Computed values

Calculations on La2ZnPdO6 (#148) with DFT-r2SCAN (remark: without LO-TO splitting) yield a highest Γ-point phonon frequency of 634 cm^-1.
Calculations on InGa6P7 (#160) with PET-OMAD-S (machine-learned potential) yield an atomic volume of 20.8 Å³ per atom.
With HSE12, we obtain for 1T-tin(IV) selenide (#164) (uniaxial [1-100] strain of +1.5%) a calculated band-gap energy of 1.46 eV. Experimentally, unstrained SnSe2 (P-3m1) has a band gap of 1.2 eV (300 K, optical absorption).
With r²SCAN+SOC, we obtain for ZnRhCuSi (F-43m) a N(E) within ~0.2 eV of E_F of 0.379 states/eV per atom and an average Fermi velocity of 7.932 10⁵ m/s.
With DFT-r2SCAN, we obtain for MoNb2N3 (#194) a ΔE_f of -0.93 eV per atom.
With DFT-r2SCAN, we obtain for Ti2CuAl3 (#166) a net magnetic moment μ of 0.31 μB/atom.
Calculations on platinum manganese (MnPt) (#51) with DFT-HSE06 (remark: not the ground state; doubtful) yield a min. optical phonon freq. at Γ (imag. as negative) of 50.52 cm^-1.
With BEEF-vdW, we obtain for W2CuAl (Pmmm) (on the lattice of Ti2CuAl) a calculated band-gap energy of 0.00 eV.
With PBEsol+D3(BJ), we obtain for SrAgI2Br (#5) an atomic volume of 32.9 Å³ per atom.
With PET-MAD-S 1.6 (machine-learned potential), we obtain for Ba2SrPbS4 (#10) a B_0 of 49 GPa.
Calculations on tungstenite (tungsten disulphide) (#194) with rev-vdW-DF2 yield an atomic volume of 18.1 Å³ per atom. Experimentally, it has a volume of 17.68 Å³/atom (diffraction).
With r²SCAN+D4, we obtain for Cd2Zn2S3Te (R3m) an atomic volume of 24.2 Å³ per atom.
With HSE03, we obtain for SrMoF6 (#12) a max. atomic spin moment m_s of 1.257 μB.
Calculations on Rh3Ag2Sb (P-3m1) with DFT-HSE06 yield an elastic stiffness c33 of 304.4 GPa, an elastic stiffness c44 of 38.08 GPa, a VRH Poisson's ratio of 0.393, a longitudinal sound velocity v_l (polycrystalline) of 4.492 km/s, an aggregate shear-wave velocity V_S of 1.883 km/s and a Θ_D (elastic) of 253.5 K.
With DFT-r2SCAN, we obtain for Sc2GaN3 (#71) a Θ_D (elastic) of 755.1 K.
Calculations on Cs2AgAuTe2 (#187) (uniaxial [0001] strain of -0.5%) with DFT-PBEsol yield a min. optical phonon freq. at Γ (imag. as negative) of 31.64 cm^-1.
With HSE12, we obtain for HfNb4 (#166) (in the TiNb4 lattice) a min. optical phonon freq. at Γ (imag. as negative) of 101.3 cm^-1.
Calculations on Ge2N2O (#36) with DFT-PBEsol yield an atomic volume of 13.9 Å³ per atom. Measurements on it find a volume of 13.68 Å³/atom (diffraction).
Calculations on V3Cu2 (#139) with AM05 yield an atomic volume of 12.3 Å³ per atom.
Calculations on Mg2SnGeO6 (#12) with r²SCAN-L (remark: doubtful: the cell and its end members may not have kept one structure) yield a formation energy referenced to the Cmcm phases of MgGeO3 and MgSnO3 of 10.30 meV per atom.
Calculations on GaBNAs (#187) ((0001) plane strained biaxially by -0.5%) with DFT (LDA) yield an E_strained − E_unstrained of 1.310 meV per atom and a direction-averaged in-plane stress σ_ip (positive for tension) of -2.754 GPa.
With PET-OMat-S (machine-learned potential), we obtain for Sc2GeS (R-3m) a min. optical phonon freq. at Γ (imag. as negative) of 175.6 cm^-1.
Calculations on InSc3Ag2 (#123) with DFT-r2SCAN yield a min. optical phonon freq. at Γ (imag. as negative) of 75.11 cm^-1.
Calculations on Sc2CF2 (#164) with r²SCAN+D3(BJ) (remark: doubtful) yield a direction-averaged hole mass m_h (harmonic mean) of 1.082 m_0.
With DFT-r2SCAN, we obtain for Rb3YI6 (R-3) a static dielectric constant κ of 5.8.
With DFT-r2SCAN, we obtain for W3Ta (R-3m) a ΔE_f of -0.09 eV per atom.
With HSE06+D3, we obtain for tetrafluorosilane (SiF4) (#217) (at p = 6 GPa) an atomic volume of 12.0 Å³ per atom. Measurements on SiF4 (I-43m) at ambient pressure find a volume of 15.83 Å³/atom (diffraction).
Calculations on ZrNiSi (#139) with DFT-PBEsol yield a N(E) within ~0.2 eV of E_F of 0.685 states/eV per atom, a Voigt–Reuss–Hill shear modulus of 100.8 GPa, a polycrystalline Young's modulus (Hill) of 252.6 GPa, an elastic stiffness c11 of 270.2 GPa, an elastic stiffness c12 of 114.2 GPa and an elastic stiffness c13 of 109.6 GPa.
Calculations on TaW4Mo (#35) with MACE-MPA-0 (machine-learned potential) (remark: without LO-TO splitting) yield a highest Γ-point phonon frequency of 222 cm^-1.
Calculations on SnPbSi2O8 (#12) (in the SnGeSi2O8 lattice) with DFT-HSE06 yield a calculated lowest direct bandgap of 4.390 eV.
With vdW-DF-cx, we obtain for Ni5AuSn6 (#148) ((0001) plane strained biaxially by -0.75%) a N(E) within ~0.4 eV of E_F of 0.484 states/eV per atom.
With DFT-PBEsol, we obtain for Ca2CdO3 (P-3m1) (on the lattice of Sr2CdO3) a calculated band-gap energy of 1.76 eV.